First-principles data

Within SCAN+rVV10, C20H17N3O3 (P1) (at 1.5 GPa) is found to have an average volume per atom of 8.5 Å³/atom. In experiments on C20H17N3O3 (P1) at ambient pressure, the volume is 10.45 Å³/atom (293 K, diffraction). Mg2Ga (P-62c) was studied in r2SCAN meta-GGA, where its average volume per atom equals 19.9 Å³/atom. As measured, it has a volume of 20.15 Å³/atom (diffraction). Zr$_{2}$N$_{2}$Te (P$\bar{3}$m1) (-0.75% strain applied along the [11$\bar{2}$0] axis) was studied in MACE-MPA-0 (machine-learned potential), where its average volume per atom equals 16.9 Å³/atom. Within BEEF-vdW, InGa$_{2}$ (I4/mmm) (under biaxial strain of +2% in the (001) plane) (remark: doubtful: the k-mesh, or the interpolation on it, may be too coarse) is found to have an average volume per atom of 23.2 Å³/atom. BaSbAs (P2$_{1}$/m) was studied in MACE-MPA-0 (machine-learned potential), where its average volume per atom equals 33.3 Å³/atom. PtPdNi$_{6}$Si$_{4}$ (Pm) was studied in r2SCAN meta-GGA, where its average volume per atom equals 11.7 Å³/atom. Within MACE-MPA-0 (machine-learned potential), UMo$_{4}$Al$_{8}$ (I4/mmm) is found to have an average volume per atom of 17.0 Å³/atom. B2 MnPd (under biaxial strain of -2.4% in the (001) plane) was studied in PET-OMat-S (machine-learned potential) (remark: not the ground state), where its average volume per atom equals 15.2 Å³/atom. Measurements on unstrained MnPd (Pm-3m) find a volume of 15.63 Å³/atom (diffraction). Within rev-vdW-DF2, ordered NiSe$_{1.5}$S$_{0.5}$ (C2/m) is found to have an average volume per atom of 17.2 Å³/atom. Ti$_{5}$CuNi$_{2}$ (I4/mmm) was studied in r2SCAN meta-GGA, where its average volume per atom equals 14.3 Å³/atom. Within MACE-MPA-0 (machine-learned potential), MgCu2-type lanthanum dialuminide is found to have an average volume per atom of 22.4 Å³/atom. Ni$_{3}$PdSn$_{3}$ (Cm) was studied in DFT (PBEsol), where its average volume per atom equals 16.3 Å³/atom.